How well do first-principles methods describe low-temperature NaTiSi2O6 pyroxene?

Volume: expt.: 10.91 Å³/atom (150 K, diffraction); 10.88 Å³/atom (100 K, diffraction); 10.89 Å³/atom (140 K, diffraction) | calculated: r²SCAN+U 11.04 Å³/atom